Ga3In2As2Sb3 (R3m, No. 160), (10-10) in-plane biaxial strain of +0.5% | PET-OMAD-S (machine-learned potential) (remark: without LO-TO splitting) | highest phonon wavenumber at q = 0 (without LO–TO splitting): 238 1/cm
Zn3Y6Al2In (Immm) | r2SCAN (remark: without LO-TO splitting) | highest phonon wavenumber at q = 0 (without LO–TO splitting): 259 1/cm
SrAu2GaSn (Imm2) | r2SCAN (remark: without LO-TO splitting) | highest phonon wavenumber at q = 0 (without LO–TO splitting): 208 1/cm
BiVTe (Pmn21, No. 31) | PBEsol (remark: not the ground state; without LO-TO splitting) | highest phonon wavenumber at q = 0 (without LO–TO splitting): 266 1/cm
InBiTe3 (P21/m, No. 11) | PBEsol (remark: without LO-TO splitting) | highest phonon wavenumber at q = 0 (without LO–TO splitting): 186 1/cm
SnSb2Te4 (R-3m, No. 166), (0001) in-plane biaxial strain of +1.2% | rVV10 (remark: without LO-TO splitting) | highest phonon wavenumber at q = 0 (without LO–TO splitting): 149 1/cm; vs measured: unstrained SnSb2Te4 (R-3m): highest zone-centre phonon 160.9 cm⁻¹ (Raman scattering)
Pb5Si3 (Pm, No. 6) | MACE-MPA-0 (machine-learned potential) (remark: without LO-TO splitting) | highest phonon wavenumber at q = 0 (without LO–TO splitting): 267 1/cm
Ir2CuZn3 (Cmmm), on the lattice of Ir2AuZn3 | HSE06 (remark: without LO-TO splitting) | highest phonon wavenumber at q = 0 (without LO–TO splitting): 235 1/cm